Computed values

Q: What does TPSS give for bcc Fe (Im-3m) (-1.6% uniaxial strain along [111])?
A: The net spin moment is 2.22 Bohr magnetons per atom.
As measured, unstrained Fe (bcc, Im-3m) has a saturation moment per atom of 2.2 μB.

Task: estimate the r2SCAN meta-GGA result for wolframite-type MoMnO4 (ε_biax = -2.25% in the (001) plane, all other strains zero).
Answer: net spin moment 0.83 Bohr magnetons per atom

Task: estimate the DFT (PBEsol) result for Sr2OsBiO6 (R-3).
Answer: net spin moment 0.30 Bohr magnetons per atom

Q: What does DFT (PBEsol) give for hexagonal BiFeTi3Sc3Sb (No. 190)?
A: The net spin moment is 0.24 Bohr magnetons per atom.

Task: estimate the r2SCAN meta-GGA result for YMnFeGe2 (I-4m2).
Answer: net spin moment 1.19 Bohr magnetons per atom

Q: What does DFT (PBEsol) give for tetragonal Fe3MnHf4 (No. 123) (4 GPa)?
A: The net spin moment is 0.00 Bohr magnetons per atom.

Task: estimate the r2SCAN meta-GGA result for trigonal NiLaO6Br (No. 149) (spin spiral, turn angle 120°).
Answer: net spin moment 0.00 Bohr magnetons per atom

Q: What does r2SCAN meta-GGA give for NpRh2Ge2 (I4/mmm)?
A: The net spin moment is 0.87 Bohr magnetons per atom.

Q: What does DFT (PBEsol) give for MnCo2Ge (Fm-3m) (+3% biaxial strain in the (001) plane)?
A: The net spin moment is 1.25 Bohr magnetons per atom.
Measurements on unstrained MnCo2Ge (Fm-3m) find a saturation moment per atom of 1.27 μB (low temperature compared to Tc, SQUID magnetometry).

Task: estimate the WC result for Co8Sn (I4/mmm) (spins ferromagnetic).
Answer: net spin moment 1.24 Bohr magnetons per atom

Task: estimate the OFR2 result for trigonal VTi2SSe5 (No. 156) (applied [11-20]–[1-100] shear of +4.5%).
Answer: net spin moment 0.12 Bohr magnetons per atom

Task: estimate the DFT (PBEsol) result for Ti2MnFePt2Al2 (P-4m2).
Answer: net spin moment 0.12 Bohr magnetons per atom

Task: estimate the TASK result for C4H12Br4FeAs (F-43m).
Answer: net spin moment 0.23 Bohr magnetons per atom

Task: estimate the CAM-B3LYP result for monoclinic CrVCl4I2 (No. 12) (remark: not the ground state).
Answer: net spin moment 0.62 Bohr magnetons per atom

Task: estimate the optB88-vdW result for cubic NiMn4InSe8 (No. 216).
Answer: net spin moment 0.95 Bohr magnetons per atom

Task: estimate the HSE06 hybrid DFT result for tetragonal MnGe2SeTe2 (No. 139) (remark: not the ground state).
Answer: net spin moment 0.83 Bohr magnetons per atom

Task: estimate the BEEF-vdW result for Mo3MnAl2C2 (P3m1).
Answer: net spin moment 0.24 Bohr magnetons per atom

Task: estimate the r2SCAN meta-GGA result for Ta2RhAuCo2Cd2 (P-4m2).
Answer: net spin moment 0.21 Bohr magnetons per atom

Q: What does DFT (PBEsol) give for CrTi2NbN4 (R3m) (on the lattice of CrV2NbN4)?
A: The net spin moment is 0.23 Bohr magnetons per atom.

Q: What does DFT (PBEsol) give for Th3P4-type Sm3S4?
A: The net spin moment is 2.29 Bohr magnetons per atom.

Task: estimate the r2SCAN meta-GGA result for tetragonal AlCo3Ti2 (No. 123).
Answer: net spin moment 0.36 Bohr magnetons per atom

Q: What does r2SCAN meta-GGA give for rhombohedral IrRuSr8O12 (No. 148)?
A: The net spin moment is 0.14 Bohr magnetons per atom.

Q: What does B1WC give for monoclinic PtCoBr6 (No. 12) (↑↓↑↓ spin stacking of (110) planes)?
A: The net spin moment is 0.00 Bohr magnetons per atom.

Q: What does DFT-LDA give for hexagonal Ni7Zr (No. 187) (lattice fixed to that of NbNi7)?
A: The net spin moment is 0.12 Bohr magnetons per atom.

Q: What does v2-sregTM give for rhombohedral Fe3MnSi4 (No. 146)?
A: The net spin moment is 0.12 Bohr magnetons per atom.

Q: What does TASK give for C15 TaCo2 (Fd-3m)?
A: The net spin moment is 1.28 Bohr magnetons per atom.

Q: What does DFT (PBEsol) give for FeCo3Zn4 (P4/mmm) (+3% biaxial strain in the (001) plane)?
A: The net spin moment is 0.63 Bohr magnetons per atom.

Task: estimate the HSE06 hybrid DFT result for tetragonal VGdO4 (No. 141) (-1.5% isotropic strain within the (100) plane).
Answer: net spin moment 1.17 Bohr magnetons per atom

Task: estimate the DFT-LDA result for trigonal Co2MgF6 (No. 162).
Answer: net spin moment 0.67 Bohr magnetons per atom

Task: estimate the HSE06 hybrid DFT result for orthorhombic Ga2MnPO8 (No. 65).
Answer: net spin moment 0.17 Bohr magnetons per atom

Task: estimate the r2SCAN meta-GGA result for trigonal Ti2LuYO6 (No. 164).
Answer: net spin moment 0.04 Bohr magnetons per atom

Task: estimate the PBEsol+U result for trigonal V2MnBaK2O8 (No. 164) (-1% isotropic strain within the (11-20) plane).
Answer: net spin moment 0.36 Bohr magnetons per atom